Computed values

spinel CdGa2O4 (Fd-3m)
functional: SevenNet-0 (machine-learned potential)
ΔHf: -1.67 eV per atom
lab value: formation enthalpy = -1355 kJ/mol (298 K)

ordered In0.5Ga0.5S (P-6m2, No. 187)
functional: DFT (LDA)
ΔHf: -0.68 eV per atom

PbSn3O4 (Cm, No. 8)
functional: r²SCAN+rVV10
remark: doubtful: it includes the strain energy of another functional's geometry
ΔHf: -1.33 eV per atom

Zr2Si2SO7 (Cm)
functional: DFT-PBE
ΔHf: -2.71 eV per atom

Sr2ZrTiO6 (Pmm2, No. 25)
functional: DFT (LDA)
ΔHf: -3.55 eV per atom

BaCaZr2O6 (P4/mmm, No. 123)
functional: DFT-r2SCAN
ΔHf: -3.55 eV per atom

LaYB4C4 (P4/m, No. 83)
functional: MACE-MPA-0 (machine-learned potential)
ΔHf: -0.48 eV per atom

Zr4ZnGeC2 (P-6m2)
functional: DFT-PBEsol
ΔHf: -0.73 eV per atom

LaCrSb3 (Pbcm)
functional: DFT (LDA)
remark: doubtful: it includes the strain energy of another functional's geometry
ΔHf: -0.45 eV per atom

rutile-type zirconia (P4_2/mnm, No. 136)
functional: DFT (LDA)
remark: doubtful: it includes the strain energy of another functional's geometry
ΔHf: -3.75 eV per atom
lab value: ZrO2 (monoclinic, P21/c): formation enthalpy = -263.1 kcal/mol (298 K)

Sc3GaAl4N8 (R-3m)
functional: DFT-PBEsol
remark: doubtful: it includes the strain energy of another functional's geometry
ΔHf: -1.42 eV per atom

Pb3HfTi2O9 (P4mm, No. 99)
functional: DFT-PBEsol
remark: doubtful: it includes the strain energy of another functional's geometry
ΔHf: -2.40 eV per atom

FeTaP2I2 (P-6m2, No. 187)
functional: PBE+D3(BJ)
ΔHf: -0.13 eV per atom

Cd7S2Se5 (Immm, No. 71), Immm-type order, 29% pairs of dissimilar atoms
functional: DFT-PBE
ΔHf: -0.48 eV per atom

GeBiSbTe4 (I-4m2, No. 119)
functional: SevenNet-0 (machine-learned potential)
ΔHf: -0.09 eV per atom

Pb3SSeTe (P3m1, No. 156)
functional: PET-MAD-S 1.6 (machine-learned potential)
ΔHf: -0.62 eV per atom

hexagonal Laves phase TaCr2
functional: DFT-PBEsol
ΔHf: -0.11 eV per atom
lab value: TaCr2 (Fd-3m): formation enthalpy = -26.99 kJ/mol (298 K, heat capacity combined with earlier thermochemical measurements)

LuYSc2O6 (R32, No. 155)
functional: DFT-PBE
ΔHf: -3.42 eV per atom

WRe3STe7 (Pm)
functional: DFT-r2SCAN
remark: doubtful: it includes the strain energy of another functional's geometry
ΔHf: -0.07 eV per atom

CoAlNi (P3m1, No. 156)
functional: DFT-PBE
remark: doubtful: it includes the strain energy of another functional's geometry
ΔHf: -0.12 eV per atom

ordered Ga0.5Al1.5Se3 (Cm, No. 8)
functional: DFT-PBEsol
ΔHf: -0.72 eV per atom

AlB2-type tungsten diboride
functional: BLYP
ΔHf: 0.06 eV per atom

Bi2Sb2S3Te3 (Cm, No. 8)
functional: DFT-PBE
remark: doubtful: it includes the strain energy of another functional's geometry
ΔHf: -0.20 eV per atom

Rb3Ca2Cl7 (I4/mmm)
functional: MACE-MPA-0 (machine-learned potential)
ΔHf: -2.31 eV per atom

CdSnO2 (P4mm)
functional: DFT (LDA)
ΔHf: -1.24 eV per atom

Sc2AlN3 (Immm, No. 71)
functional: DFT-r2SCAN
ΔHf: -1.86 eV per atom

Sr2HfMnO6 (I4/m, No. 87)
functional: AM05
remark: doubtful: it includes the strain energy of another functional's geometry
ΔHf: -2.95 eV per atom

cesium lead bromide (Amm2, No. 38)
functional: DFT (LDA)
remark: doubtful: it includes the strain energy of another functional's geometry
ΔHf: -1.53 eV per atom

LiCdPO4 (I-4, No. 82)
functional: DFT-r2SCAN
remark: doubtful: it includes the strain energy of another functional's geometry
ΔHf: -2.26 eV per atom

LaLuSc2O6 (Pm, No. 6)
functional: DFT-r2SCAN
ΔHf: -3.72 eV per atom

HgZn5Se3Te3 (P3m1, No. 156)
functional: r²SCAN+rVV10
ΔHf: -0.55 eV per atom

Sn2Ge5C (P3m1)
functional: MS2
ΔHf: 0.33 eV per atom